Crystal & Space group & System & Theory & V/N [Å^3/atom] & lab value \\
\hline
TaVSi4 & P2 & +1% biaxial strain in the (100) plane & LDA & 13.4 & - \\
C15 NaPt2 & - & - & r2SCAN & 17.7 & volume = 17.45 Å³/atom (diffraction) \\
HgCd2STe2 & P3m1 & - & PET-OMat-S (machine-learned potential) & 33.0 & - \\
rocksaline MgMoN2 & - & - & LDA & 9.5 & volume = 9.68 Å³/atom (298 K, diffraction) \\
CoNi4Si10 & R-3m & - & revPBE & 13.6 & - \\
ilmenite CdSnO3 & R-3 & - & PBEsol & 13.0 & - \\
ideal β-cristobalite germania & - & - & PET-OMAD-S (machine-learned potential) & 20.9 & GeO2 (P42/mnm): volume = 9.26 Å³/atom (diffraction) \\
BaCaTiO4 & I4mm & -0.8% biaxial strain in the (100) plane & rigid-ion Morse (force field) & 13.8 & - \\
ordered InP0.5As0.5 & R3m & - & r2SCAN & 27.1 & - \\
Zr2V2WRe & C2/m & - & SevenNet-l3i5 (machine-learned potential) & 17.4 & - \\
fluorite-type tin dioxide & - & - & LDA & 10.6 & SnO2 (P42/mnm): volume = 11.92 Å³/atom (diffraction) \\
1T-tin diselenide & - & +1% uniaxial strain along [11-20] & PBE+D3(BJ) & 25.7 & unstrained SnSe2 (P-3m1): volume = 25.73 Å³/atom (diffraction) \\
LaYSc2O6 & I-42m & +0.5% biaxial strain in the (110) plane & LDA & 12.3 & - \\
FeCoPt2 & Cmmm & - & MACE-MPA-0 (machine-learned potential) & 13.8 & - \\
Pt3PdGe2Si2 & Pm & -0.8% uniaxial strain along [100] & PBEsol & 15.4 & - \\
ZnAl2Se4 & I-42m & - & PBE & 24.7 & ZnAl2Se4 (I-4): volume = 23.58 Å³/atom (diffraction) \\